DFT results

| Crystal | Space group | Case | Theory | Remark | Computed electronic band gap [eV] | observed |
|---|---|---|---|---|---|---|
| Co1 Ge2 Ru1 Sr1 | I-4m2 | (100)-oriented surface, 8.2 Å thick film | r²SCAN+rVV10 | - | 0.16 | - |
| C1 Mo1 Ti1 | I41md | (110)-oriented surface, 7.5 Å thick film | HSE | - | 0.00 | - |
| ZrTiO4 | I41md | (110) surface, 9.4 Å film | GGA-PBEsol | - | 3.00 | bulk ZrTiO4 (alloy, Pbcn): band gap = 3.65 eV (diffuse reflectance at room temperature) |
| pyrite-type MgTe2 | Pa-3 | - | LDA | - | 1.05 | - |
| Li4 O8 Se1 Te1 | P2221 | - | LDA | - | 2.06 | - |
| K2 Pb1 Se1 Te1 | P21/m | - | HSE | - | 1.58 | - |
| Au2 Sb1 Sn1 | R-3m | (11-20)-oriented surface, 6.1 Å thick film | GGA-PBEsol | - | 0.00 | - |
| BaMgRu2O8 | I-4 | - | LAK | doubtful: the gap is so narrow that the bands may be crossed or inverted | 0.14 | - |
| Ag2 Ge1 S2 Te1 | Cmc21 | - | CAM-B3LYP | - | 4.17 | - |
| Cu1 Mg1 P1 | P-62m | (10-10)-oriented surface, 16.3 Å thick film | HSE | doubtful | 0.39 | - |
| Al1 Ba8 Ga3 Ir4 | R3m | - | HSE | - | 0.00 | - |
| Cd2SiO4 | Fddd | (001) surface, 11.8 Å film | MS-B86bl | - | 1.66 | - |
| Bi3 Ga4 S8 Sb1 | R-3m | - | HSE | - | 0.00 | - |
| ceria (CeO2) | - | (111)-oriented film, about 9 Å thick, with selenium in place of the outermost oxygen | MS0 | - | 0.54 | - |
| Au3 In1 | Fm-3m | - | OFR2 | - | 0.00 | - |
| zirconium diselenide (ZrSe2) | R-3m | 2D form, 2-layer | rVV10 | - | 0.38 | ZrSe2 (P-3m1): band gap = 1.1 eV (film, doped, 1 layer, 300 K, ARPES) |
| O4 Ti1 V1 | Imm2 | (010)-oriented surface, 3.8 Å thick film | HSEsol | - | 1.85 | - |
| B4 Mn1 V2 | Imm2 | - | BEEF-vdW | - | 0.00 | - |
| Ti1 Zn4 Zr5 | P4/mmm | (110)-oriented surface, 6.9 Å thick film | HSE | - | 0.00 | - |
| Li4 O4 Sn1 | Cmcm | - | GW (G0W0 from HSE06) | - | 5.71 | - |
| Be1 Cd1 Hg1 S3 | P3m1 | - | HSE | - | 1.87 | - |
| Hf3 Si1 | - | (111)-oriented film, about 7 Å thick, with titanium in place of the outermost hafnium | HSE | - | 0.00 | - |
| Ba4 Cu1 Ir1 Zn2 | P-6m2 | (11-20)-oriented surface, 6.6 Å thick film | GGA-PBEsol | - | 0.00 | - |
| Mo3 Os2 Te8 W1 | P1 | - | CAM-B3LYP | - | 3.11 | - |
| Cu1 Ni3 Y2 | P63/mmc | - | N12 | - | 0.00 | - |
| H4 Mg4 P1 Ra4 Sb3 | P3m1 | - | SCAN0 | - | 3.16 | - |
| MnCo | Pm-3m | - | LDA (VWN) | - | 0.00 | - |
| Al3 As2 In1 Sb2 | P3m1 | (11-20)-oriented surface, 10.6 Å thick film | HSE03 | - | 1.28 | - |
| Ag1 Ti4 Zn1 | P4/mmm | - | SCAN+rVV10 | - | 0.00 | - |
| In2 Sb1 Te1 | P4/mmm | - | r²SCAN | - | 0.00 | - |
| Be1 Se2 | Pa-3 | - | AK13 | - | 1.52 | - |
| Co5 Mo1 Ti1 W1 | Amm2 | - | TM | - | 0.00 | - |